Sc3AlO6 (R3, no. 146) by rSCAN -> theoretical band gap 4.84 eV
Mn2Fe3 (Fmmm, no. 69) by DFT-PBEsol -> formation energy 0.05 eV per atom
Ca2CrNbO6 (P2_1/m, no. 11) by DFT-r2SCAN -> largest spin moment on one atom 2.800 μB
ZrSi3O8 (Fmm2, no. 42), ε_biax = -1.5% in the (100) plane by DFT-PBEsol -> volume 20.3 Å³ per atom
MnMgSe2 (R3m, no. 160) by DFT-HSE06 (remark: not the ground state) -> net magnetic moment 1.25 μB per atom
selenium (Se) (P3_121, no. 152), uniaxial [0001] strain of +1% by PBE+D3(BJ) -> volume 24.2 Å³ per atom [measured: unstrained Se (P3121): volume = 27.26 Å³/atom (diffraction)]
rubidium aluminate (RbAlO2) (Fd-3m, no. 227) by RPBE -> volume 17.2 Å³ per atom [measured: volume = 15.47 Å³/atom (diffraction)]
Cu2GaAlO4 (P-3m1, no. 164) by DFT-PBEsol (remark: without LO-TO splitting) -> highest zone-center phonon frequency 775 cm⁻¹
RhCu (P-6m2, no. 187), ε_biax = +1% in the (0001) plane by DFT-PBEsol -> lattice constant a 2.650 Å, lattice constant c 4.229 Å, density 10.74 g/cm³, mean distance to the nearest neighbour 2.610 Å, shortest distance from Rh to its first shell of neighbours 2.610 Å, longest distance from Rh to its first shell of neighbours 2.650 Å
PZT 50/50 (Pb2ZrTiO6) (P4mm, no. 99), ε_biax = -2% in the (100) plane by PET-MAD-S 1.6+D3(BJ) (machine-learned potential) -> energy relative to the unstrained cell 7.574 meV/atom, mean in-plane stress, positive in tension -4.745 GPa
Hg2AsI (R3m, no. 160) by PBE+D3(BJ) -> formation energy -0.12 eV per atom
Co3PdSi4 (R3, no. 146) by LDA (VWN) -> density of states within about 0.2 eV of the Fermi level 0.430 states/eV per atom
Pd3Zn3SnGe (Pm, no. 6) by DFT-PBE (remark: doubtful: it includes the strain energy of another functional's geometry) -> formation energy -0.29 eV per atom
InN (F-43m) by PBE+D3 -> shear modulus (Hill average) 51.81 GPa, Young's modulus (Hill average) 137.0 GPa, energy relative to the wurtzite structure 9.65 meV/atom, Poisson's ratio (Hill average) 0.322, Vickers hardness (empirical estimate) 7.823 GPa, longitudinal speed of sound in a polycrystal 5.390 km/s [measured: InN (P63mc): Vickers hardness = 11.2 GPa]
delafossite copper scandium oxide (R-3m, no. 166) by DFT-HSE06 -> theoretical smallest direct gap 3.790 eV [measured: optical gap = 3.88 eV (3-layer polytype, powder, UV-vis absorption spectra)]
SiO2 (P6222), +2.4% biaxial strain in the (10-10) plane by mBJ -> theoretical smallest direct gap 8.042 eV [measured: unstrained SiO2 (P42/mnm): optical gap = 8.75 eV (single crystal, 290 K, optical absorption threshold)]